DFT results

- SnSiO4 (P2_1, #4), F_O (site 3 of 8), 1 out of 16: DFT (PBEsol) theoretical maximum bandgap in the neighbourhood of the Fermi energy 2.705 eV, theoretical highest occupied to lowest unoccupied eigenvalue gap 0.000 eV
- SnSSe (Imma): HSE06@PBE theoretical maximum bandgap in the neighbourhood of the Fermi energy 1.115 eV, theoretical highest occupied to lowest unoccupied eigenvalue gap 1.115 eV [lab value: SnSSe (alloy, P-3m1): band gap = 1.59 eV (nanostructure, diffuse reflectance)]
- CdZnSeTe (R3m, #160), neutral Te_Se, 28-atom host supercell: PBE+D4 theoretical maximum bandgap in the neighbourhood of the Fermi energy 0.677 eV, theoretical highest occupied to lowest unoccupied eigenvalue gap 0.677 eV
- 2H-SiC (P63mc), neutral Si vacancy, 36-atom cell: DFT (r2SCAN) theoretical maximum bandgap in the neighbourhood of the Fermi energy 2.081 eV, theoretical highest occupied to lowest unoccupied eigenvalue gap 0.000 eV [lab value: undoped SiC (2H, P63mc): band gap = 3.2 eV]
- InAlS3 (R32, #155), Hg_Al, 1 out of 6: DFT (r2SCAN) theoretical maximum bandgap in the neighbourhood of the Fermi energy 1.778 eV, theoretical highest occupied to lowest unoccupied eigenvalue gap 0.000 eV
- rutile SnO2 (P42/mnm): DFT-LDA theoretical maximum bandgap in the neighbourhood of the Fermi energy 0.658 eV, theoretical highest occupied to lowest unoccupied eigenvalue gap 0.658 eV [lab value: band gap = 3.6 eV (300 K, optical)]
- Pb2HfTiO6 (Cm, #8), neutral Vac_O (next to 1 Hf and 1 Ti), 30-atom host supercell: hybrid DFT (HSE06) (remark: doubtful) theoretical maximum bandgap in the neighbourhood of the Fermi energy 1.714 eV
- InGa2AlO6 (R3, #146): HSE06@PBE theoretical maximum bandgap in the neighbourhood of the Fermi energy 4.056 eV, theoretical highest occupied to lowest unoccupied eigenvalue gap 4.056 eV